Simulation summary

Hf2TaAl [P4/mmm]
functional: DFT (PBEsol)
directionally averaged resistivity–mean free path product: 9.695 10⁻¹⁶ Ω m²
in-plane ρλ product: 10.78 10⁻¹⁶ Ω m²
ρ0λ along c: 8.065 10⁻¹⁶ Ω m²
Hill-averaged Poisson ratio: 0.320
polycrystalline P-wave velocity: 4.093 km/s
polycrystalline shear wave velocity: 2.107 km/s

TiNbNi [I4mm]
functional: DFT (PBEsol)
directionally averaged resistivity–mean free path product: 9.817 10⁻¹⁶ Ω m²
in-plane ρλ product: 9.768 10⁻¹⁶ Ω m²
ρ0λ along c: 9.914 10⁻¹⁶ Ω m²
Hill-averaged Poisson ratio: 0.387
polycrystalline P-wave velocity: 5.604 km/s
polycrystalline shear wave velocity: 2.408 km/s

ordered LaIn0.5Ga0.5 [P4/mmm]
functional: DFT (PBEsol)
directionally averaged resistivity–mean free path product: 24.34 10⁻¹⁶ Ω m²
in-plane ρλ product: 23.98 10⁻¹⁶ Ω m²
ρ0λ along c: 25.11 10⁻¹⁶ Ω m²
Hill-averaged Poisson ratio: 0.308
polycrystalline P-wave velocity: 3.570 km/s
polycrystalline shear wave velocity: 1.880 km/s

TaZnGaAl [I-4m2]
functional: DFT (PBEsol)
directionally averaged resistivity–mean free path product: 15.18 10⁻¹⁶ Ω m²
in-plane ρλ product: 15.93 10⁻¹⁶ Ω m²
ρ0λ along c: 13.88 10⁻¹⁶ Ω m²
Hill-averaged Poisson ratio: 0.233
polycrystalline P-wave velocity: 5.244 km/s
polycrystalline shear wave velocity: 3.094 km/s

RuCuZn2 [P4/mmm]
functional: DFT (PBEsol)
directionally averaged resistivity–mean free path product: 11.68 10⁻¹⁶ Ω m²
in-plane ρλ product: 10.03 10⁻¹⁶ Ω m²
ρ0λ along c: 17.42 10⁻¹⁶ Ω m²
Hill-averaged Poisson ratio: 0.320
polycrystalline P-wave velocity: 5.348 km/s
polycrystalline shear wave velocity: 2.750 km/s

Ru2Ni [I4/mmm]
functional: DFT (PBEsol)
directionally averaged resistivity–mean free path product: 4.969 10⁻¹⁶ Ω m²
in-plane ρλ product: 4.235 10⁻¹⁶ Ω m²
ρ0λ along c: 7.603 10⁻¹⁶ Ω m²
Hill-averaged Poisson ratio: 0.271
polycrystalline P-wave velocity: 6.554 km/s
polycrystalline shear wave velocity: 3.676 km/s

PtCuAl2 [I4/mmm]
functional: DFT (PBEsol)
directionally averaged resistivity–mean free path product: 10.57 10⁻¹⁶ Ω m²
in-plane ρλ product: 10.68 10⁻¹⁶ Ω m²
ρ0λ along c: 10.37 10⁻¹⁶ Ω m²
Hill-averaged Poisson ratio: 0.402
polycrystalline P-wave velocity: 4.778 km/s
polycrystalline shear wave velocity: 1.935 km/s

YZrC2 [P4/mmm]
functional: DFT (PBEsol)
directionally averaged resistivity–mean free path product: 9.847 10⁻¹⁶ Ω m²
in-plane ρλ product: 9.782 10⁻¹⁶ Ω m²
ρ0λ along c: 9.979 10⁻¹⁶ Ω m²
Hill-averaged Poisson ratio: 0.235
polycrystalline P-wave velocity: 7.439 km/s
polycrystalline shear wave velocity: 4.379 km/s

TiCu2Ag [P4mm]
functional: DFT (PBEsol)
directionally averaged resistivity–mean free path product: 8.305 10⁻¹⁶ Ω m²
in-plane ρλ product: 7.097 10⁻¹⁶ Ω m²
ρ0λ along c: 12.59 10⁻¹⁶ Ω m²
Hill-averaged Poisson ratio: 0.373
polycrystalline P-wave velocity: 4.762 km/s
polycrystalline shear wave velocity: 2.141 km/s

ordered In0.5Ga0.5Ni [P4/mmm]
functional: vdW-DF2
directionally averaged resistivity–mean free path product: 9.082 10⁻¹⁶ Ω m²
in-plane ρλ product: 8.250 10⁻¹⁶ Ω m²
ρ0λ along c: 11.38 10⁻¹⁶ Ω m²
Hill-averaged Poisson ratio: 0.380
polycrystalline P-wave velocity: 3.784 km/s
polycrystalline shear wave velocity: 1.664 km/s

RuPt2Zn [I-4m2]
functional: DFT (PBEsol)
directionally averaged resistivity–mean free path product: 15.30 10⁻¹⁶ Ω m²
in-plane ρλ product: 13.56 10⁻¹⁶ Ω m²
ρ0λ along c: 20.56 10⁻¹⁶ Ω m²
Hill-averaged Poisson ratio: 0.330
polycrystalline P-wave velocity: 4.843 km/s
polycrystalline shear wave velocity: 2.437 km/s

La2AsTe [R-3m]
functional: DFT (PBEsol)
directionally averaged resistivity–mean free path product: 22.07 10⁻¹⁶ Ω m²
in-plane ρλ product: 20.02 10⁻¹⁶ Ω m²
ρ0λ along c: 27.75 10⁻¹⁶ Ω m²
Hill-averaged Poisson ratio: 0.272
polycrystalline P-wave velocity: 4.170 km/s
polycrystalline shear wave velocity: 2.333 km/s

TiTaMoRu [P4mm]
functional: DFT (PBEsol)
directionally averaged resistivity–mean free path product: 8.241 10⁻¹⁶ Ω m²
in-plane ρλ product: 7.488 10⁻¹⁶ Ω m²
ρ0λ along c: 10.32 10⁻¹⁶ Ω m²
Hill-averaged Poisson ratio: 0.330
polycrystalline P-wave velocity: 5.521 km/s
polycrystalline shear wave velocity: 2.779 km/s

LaPd2Sn [R-3m]
functional: DFT (PBEsol)
directionally averaged resistivity–mean free path product: 11.22 10⁻¹⁶ Ω m²
in-plane ρλ product: 10.10 10⁻¹⁶ Ω m²
ρ0λ along c: 14.45 10⁻¹⁶ Ω m²
Hill-averaged Poisson ratio: 0.333
polycrystalline P-wave velocity: 3.736 km/s
polycrystalline shear wave velocity: 1.870 km/s

CoB (cobalt monoboride) [P6_3/mmc], on the lattice of IrB
functional: r2SCAN meta-GGA
directionally averaged resistivity–mean free path product: 18.36 10⁻¹⁶ Ω m²
in-plane ρλ product: 25.44 10⁻¹⁶ Ω m²
ρ0λ along c: 11.79 10⁻¹⁶ Ω m²

Zr2CO [R3m]
functional: DFT (PBEsol)
directionally averaged resistivity–mean free path product: 32.68 10⁻¹⁶ Ω m²
in-plane ρλ product: 27.58 10⁻¹⁶ Ω m²
ρ0λ along c: 51.86 10⁻¹⁶ Ω m²
Hill-averaged Poisson ratio: 0.260
polycrystalline P-wave velocity: 7.289 km/s
polycrystalline shear wave velocity: 4.149 km/s

MgTiIrPt [I-4m2]
functional: DFT (PBEsol)
directionally averaged resistivity–mean free path product: 15.27 10⁻¹⁶ Ω m²
in-plane ρλ product: 112.9 10⁻¹⁶ Ω m²
ρ0λ along c: 5.593 10⁻¹⁶ Ω m²
Hill-averaged Poisson ratio: 0.297
polycrystalline P-wave velocity: 4.994 km/s
polycrystalline shear wave velocity: 2.684 km/s

Mo2AlSb3 [P-4m2]
functional: DFT (PBEsol)
directionally averaged resistivity–mean free path product: 22.16 10⁻¹⁶ Ω m²
in-plane ρλ product: 19.18 10⁻¹⁶ Ω m²
ρ0λ along c: 32.13 10⁻¹⁶ Ω m²

W2RhAg [I4/mmm]
functional: DFT (PBEsol)
directionally averaged resistivity–mean free path product: 8.742 10⁻¹⁶ Ω m²
in-plane ρλ product: 7.827 10⁻¹⁶ Ω m²
ρ0λ along c: 11.41 10⁻¹⁶ Ω m²
Hill-averaged Poisson ratio: 0.348

Y2SbTe [P4/mmm]
functional: DFT (PBEsol)
directionally averaged resistivity–mean free path product: 19.36 10⁻¹⁶ Ω m²
in-plane ρλ product: 19.25 10⁻¹⁶ Ω m²
ρ0λ along c: 19.58 10⁻¹⁶ Ω m²
Hill-averaged Poisson ratio: 0.266
polycrystalline P-wave velocity: 4.347 km/s
polycrystalline shear wave velocity: 2.454 km/s

CuAuTe2 [P3m1]
functional: DFT (PBEsol)
directionally averaged resistivity–mean free path product: 13.13 10⁻¹⁶ Ω m²
in-plane ρλ product: 11.89 10⁻¹⁶ Ω m²
ρ0λ along c: 16.60 10⁻¹⁶ Ω m²
Hill-averaged Poisson ratio: 0.435
polycrystalline P-wave velocity: 3.038 km/s
polycrystalline shear wave velocity: 1.028 km/s

VTaMoRu [P4mm]
functional: DFT (PBEsol)
directionally averaged resistivity–mean free path product: 13.71 10⁻¹⁶ Ω m²
in-plane ρλ product: 13.86 10⁻¹⁶ Ω m²
ρ0λ along c: 13.43 10⁻¹⁶ Ω m²
Hill-averaged Poisson ratio: 0.316
polycrystalline P-wave velocity: 5.771 km/s
polycrystalline shear wave velocity: 2.996 km/s

SrAgSb [P-6m2]
functional: DFT (PBEsol)
directionally averaged resistivity–mean free path product: 64.21 10⁻¹⁶ Ω m²
in-plane ρλ product: 59.28 10⁻¹⁶ Ω m²
ρ0λ along c: 77.05 10⁻¹⁶ Ω m²
Hill-averaged Poisson ratio: 0.273
polycrystalline P-wave velocity: 3.660 km/s
polycrystalline shear wave velocity: 2.046 km/s
measured: SrAgSb (P63/mmc): longitudinal speed of sound = 3.803 km/s (polycrystal, 295 K, ultrasonic pulse), transverse speed of sound = 2.236 km/s (polycrystal, 295 K, ultrasonic pulse)

ZrPdSi [P-6m2]
functional: DFT (PBEsol)
directionally averaged resistivity–mean free path product: 15.08 10⁻¹⁶ Ω m²
in-plane ρλ product: 20.31 10⁻¹⁶ Ω m²
ρ0λ along c: 9.957 10⁻¹⁶ Ω m²
Hill-averaged Poisson ratio: 0.298
polycrystalline P-wave velocity: 5.944 km/s
polycrystalline shear wave velocity: 3.186 km/s